Computed values

Calculations on tetragonal YNbO4 (I41/a) with MACE-MPA-0 (machine-learned potential) yield a volume of 13.0 Å³ per atom. In experiments on YNbO4 (C2/c), the volume is 12.22 Å³/atom (diffraction).